Computed values

Calculations on ordered GaAs<sub>0.2</sub>Sb<sub>0.8</sub> (R3m) (+2% biaxial strain in the (10-10) plane) with DFT (PBEsol) yield a mean atomic volume of 28.1 Å^3/atom.
With DFT (PBE), we obtain for NaBiO2 (P4mm) (at 5 GPa) a mean atomic volume of 14.5 Å^3/atom. Experiment gives NaBiO2 (C2/c) at ambient pressure a volume of 15.60 Å³/atom (diffraction).
With DFT (PBE), we obtain for Nb<sub>3</sub>Te<sub>4</sub> (P6<sub>3</sub>/m) (+0.5% biaxial strain in the (0001) plane) a mean atomic volume of 26.3 Å^3/atom. Experimentally, unstrained Nb3Te4 (P63/m) has a volume of 25.69 Å³/atom (diffraction).
Calculations on AuCuSn<sub>2</sub> (P-3m1) (+1.2% uniaxial strain along [0001]) with DFT (PBEsol) yield a mean atomic volume of 20.4 Å^3/atom.
With MACE-MPA-0 (machine-learned potential), we obtain for L12 Ni3Pt (Pm-3m) a mean atomic volume of 12.2 Å^3/atom.
With PET-MAD-S 1.6 (machine-learned potential), we obtain for Hf<sub>2</sub>CN (P4/mmm) (-1.6% biaxial strain in the (001) plane) a mean atomic volume of 11.7 Å^3/atom.
With DFT (PBE), we obtain for NbW<sub>2</sub>Mo<sub>2</sub> (Fmm2) a mean atomic volume of 16.4 Å^3/atom.
With DFT (PBEsol), we obtain for GeBiGaS4 (I-4m2) (at 1.5 GPa) a mean atomic volume of 21.3 Å^3/atom.
Calculations on Au<sub>3</sub>In<sub>3</sub>N<sub>2</sub>Sb<sub>2</sub> (P4mm) with MACE-MPA-0 (machine-learned potential) yield a mean atomic volume of 21.2 Å^3/atom.
With DFT (PBE), we obtain for YVCoCu (Amm2) a mean atomic volume of 17.3 Å^3/atom.
Calculations on Sn2S3Se (Imm2) (-2.4% uniaxial strain along [100]) with DFT (PBEsol) yield a mean atomic volume of 23.5 Å^3/atom.
With DFT (PBEsol), we obtain for lithium chloride (F-43m) a mean atomic volume of 20.1 Å^3/atom. Measurements on LiCl (Fm-3m) find a volume of 17.00 Å³/atom (diffraction).
With DFT (PBE), we obtain for ruthenium diboride (Fddd) a mean atomic volume of 9.0 Å^3/atom. When RuB2 (Pmmn) is measured, the volume is 8.97 Å³/atom (diffraction).
Calculations on MgZrO3 (P4mm) with DFT-LDA (remark: doubtful: it relaxed to a cell whose proportions differ from the given one's by over 8%) yield a mean atomic volume of 13.5 Å^3/atom.
With SevenNet-l3i5 (machine-learned potential), we obtain for KBiTi2O6 (Pmm2) (remark: doubtful: it relaxed to a cell whose proportions differ from the given one's by over 8%) a mean atomic volume of 13.9 Å^3/atom.
With DFT (PBEsol), we obtain for TaNbC2 (Ama2) a mean atomic volume of 11.3 Å^3/atom.
Calculations on ordered W<sub>0.5</sub>Mo<sub>0.5</sub>Se<sub>2</sub> (P-3m1) (+1% biaxial strain in the (0001) plane) with PBE+D3(BJ) yield a mean atomic volume of 20.1 Å^3/atom.
With PET-OMat-S (machine-learned potential), we obtain for ordered Mg<sub>0.5</sub>Zn<sub>0.5</sub>O (Cm) (+1% uniaxial strain along [100]) a mean atomic volume of 12.4 Å^3/atom.
Calculations on copper gallium oxide (P3m1) (at 4 GPa) with PBEsol+U yield a mean atomic volume of 11.4 Å^3/atom. When CuGaO2 (R-3m) at ambient pressure is measured, the volume is 11.32 Å³/atom (diffraction).
With PBE+D3(BJ), we obtain for edgarbaileyite (Hg<sub>6</sub>Si<sub>2</sub>O<sub>7</sub>) (+0.8% uniaxial strain along [100]) a mean atomic volume of 17.3 Å^3/atom. In experiments on unstrained Hg6Si2O7 (C2/m), the volume is 16.74 Å³/atom (diffraction).
Calculations on HfZrO4 (P21/m) with DFT-LDA yield a mean atomic volume of 10.7 Å^3/atom.
Calculations on NaAg4Sb2 (R-3m) (+3% uniaxial strain along [1-100]) with rev-vdW-DF2 yield a mean atomic volume of 23.2 Å^3/atom.
Calculations on Ti<sub>5</sub>MoN<sub>6</sub> (C2/m) (-2.4% uniaxial strain along [001]) with PET-MAD-S 1.6 (machine-learned potential) yield a mean atomic volume of 9.5 Å^3/atom.
With SevenNet-0 (machine-learned potential), we obtain for In<sub>3</sub>Ga<sub>2</sub>AlN<sub>6</sub> (Cm) (-1% uniaxial strain along [001]) a mean atomic volume of 13.6 Å^3/atom.